{"formula": "TiHfY2O7", "sg": "No. 8", "xc": "GW (G0W0@PBE)", "computed bandgap [eV]": 6.04}
{"formula": "Ga2Ni2FeLu12", "sg": "No. 139", "xc": "GGA-PBE", "volume per atom [Å³ per atom]": 23.7}
{"formula": "WSSe", "sg": "No. 187", "xc": "PBE+D3(BJ)", "E_f [eV atom⁻¹]": -0.74}
{"formula": "Cr2Ca2O5", "sg": "No. 55", "case": "(001)-plane biaxial strain: -2%", "xc": "r²SCAN", "remark": "not the ground state; doubtful", "E_strained − E_unstrained [meV/atom]": 6.436}
{"formula": "ZrCo2BaO6", "sg": "No. 123", "xc": "SevenNet-0 (machine-learned potential)", "volume per atom [Å³ per atom]": 11.4}
{"formula": "half-Heusler CoNbSb", "sg": "No. 216", "case": "(001)-plane biaxial strain: +1.6%", "xc": "PET-OMAD-S (machine-learned potential)", "wavenumber of the lowest-lying optical phonon at the Brillouin zone centre (negative if imaginary) [cm-1]": 174.3}
{"formula": "ordered Sn0.125Si0.375Ge0.5", "sg": "No. 25", "xc": "PET-OMAD-S (machine-learned potential)", "volume per atom [Å³ per atom]": 22.8}
{"formula": "B11 TiAg", "sg": "P4/nmm", "measured": "TiAg (P4/mmm): volume 17.17 Å³/atom (diffraction)", "xc": "rVV10", "volume per atom [Å³ per atom]": 17.6}
{"formula": "Co2PtPd2Ni3", "sg": "Pmm2", "case": "+4.5% shear strain between [001] and [100]", "xc": "GGA-PBE", "net magnetization [Bohr magnetons per atom]": 0.89}
{"formula": "In2BiSbTe6", "case": "nanosheet, uniaxial strain of -2% parallel to the shortest primitive vector", "xc": "GGA-PBE", "E_strained − E_unstrained [meV/atom]": 2.119, "uniaxial stress as force per unit width (positive for tension) [N/m]": -1.072}
{"formula": "Ti2NiCoO6", "sg": "No. 146", "case": "uniaxial strain ∥ [0001]: +1.2%", "xc": "GGA-PBEsol", "remark": "not the ground state", "volume per atom [Å³ per atom]": 9.9}
{"formula": "Nb3TaAs2N2", "sg": "No. 25", "xc": "rSCAN", "remark": "doubtful: it includes the strain energy of another functional's geometry", "E_f [eV atom⁻¹]": -0.73}
{"formula": "ordered AlP0.5As0.5", "sg": "No. 8", "xc": "GFN1-xTB (tight binding)", "volume per atom [Å³ per atom]": 21.5}
{"formula": "MoWS2Se2", "sg": "No. 156", "case": "at p = 2 GPa", "xc": "WC", "electron band mass [mₑ]": 0.49}
{"formula": "NbTlCs4Br12", "sg": "No. 166", "xc": "SevenNet-l3i5 (machine-learned potential)", "K_0 [GPa]": 7}
{"formula": "MgAl3", "sg": "Cmmm", "case": "+1.5% biaxial strain in the (001) plane", "xc": "MEAM (force field)", "wavenumber of the lowest-lying optical phonon at the Brillouin zone centre (negative if imaginary) [cm-1]": 126.2}
{"formula": "AlTaO4", "sg": "P-1", "case": "P-1 order with 71% unlike pairs", "measured": "AlTaO4 (C2/m): volume 11.73 Å³/atom (diffraction)", "xc": "MACE-MPA-0 (machine-learned potential)", "volume per atom [Å³ per atom]": 12.1}
{"formula": "Zn5SnS6", "sg": "No. 156", "xc": "PBE0", "computed min. direct gap [eV]": 2.226}
{"formula": "MoSeTe", "case": "nanosheet, in-plane ε_xx = ε_yy = +2.4%", "xc": "HSE06@PBE", "E_vac − E_CBM [eV]": 3.80}
{"formula": "TaWSe4", "case": "sheet", "xc": "DFT-LDA", "remark": "doubtful: it includes the strain energy of another functional's geometry", "E_f [eV atom⁻¹]": -0.64}
{"formula": "W2SO9", "sg": "No. 65", "case": "at p = 1.5 GPa", "xc": "SevenNet-l3i5 (machine-learned potential)", "volume per atom [Å³ per atom]": 13.5}
{"formula": "ordered Li0.5Na0.5O", "sg": "No. 123", "xc": "GGA-PBEsol", "wavenumber of the lowest-lying optical phonon at the Brillouin zone centre (negative if imaginary) [cm-1]": -120.0}
{"formula": "ordered Sn0.5Ge0.5O2", "sg": "No. 113", "xc": "GGA-PBEsol", "E_f [eV atom⁻¹]": -1.73}
{"formula": "Ni2Pt3RhFe2", "sg": "No. 65", "xc": "WC", "average DOS within approximately ±0.2 eV of the Fermi level [states/eV per atom]": 0.815, "spin polarization around the Fermi energy [%]": -26.63, "maximum local spin moment [μ_B]": 3.076}
{"formula": "Sn2GeSiO8", "sg": "No. 10", "case": "(001)-plane biaxial strain: +1.5%", "xc": "HSE06@PBE", "computed bandgap [eV]": 3.12}
{"formula": "SnMnCa", "sg": "No. 129", "xc": "GGA-PBEsol", "remark": "not the ground state", "average DOS within approximately ±0.2 eV of the Fermi level [states/eV per atom]": 0.784, "spin polarization around the Fermi energy [%]": -19.45, "maximum local spin moment [μ_B]": 3.438}
{"formula": "ScGaZnO4", "sg": "R3m", "xc": "GGA-PBE", "E_f [eV atom⁻¹]": -2.33}
{"formula": "Mg6N2PSb", "sg": "No. 123", "xc": "PBE+D3(BJ)", "harmonic average of the effective mass of holes over crystal directions [mₑ]": 0.232}
{"formula": "bismuth vanadate", "sg": "No. 65", "measured": "BiVO4 (C2/c): bulk modulus 150 GPa", "xc": "GGA-PBE", "K_0 [GPa]": 150}
{"formula": "Cr4HfC5", "sg": "No. 166", "xc": "GGA-PBE", "spin polarization around the Fermi energy [%]": 37.18, "maximum local spin moment [μ_B]": 1.940}
{"formula": "ScTaO4", "sg": "Pnc2", "xc": "GGA-PBEsol", "harmonic average of the effective mass of holes over crystal directions [mₑ]": 2.510, "G_Hill [GPa]": 74.50, "Hill-averaged Young's modulus [GPa]": 196.6}
{"formula": "WMoS4", "case": "sheet, +2% biaxial strain in its plane", "xc": "GGA-PBE", "average nearest-neighbour interatomic distance [Å]": 2.427, "thickness excluding van der Waals radii [Å]": 3.092, "shortest W–neighbor distance in the first coordination shell [Å]": 2.423, "longest center-to-vertex distance in the W coordination polyhedron [Å]": 2.432}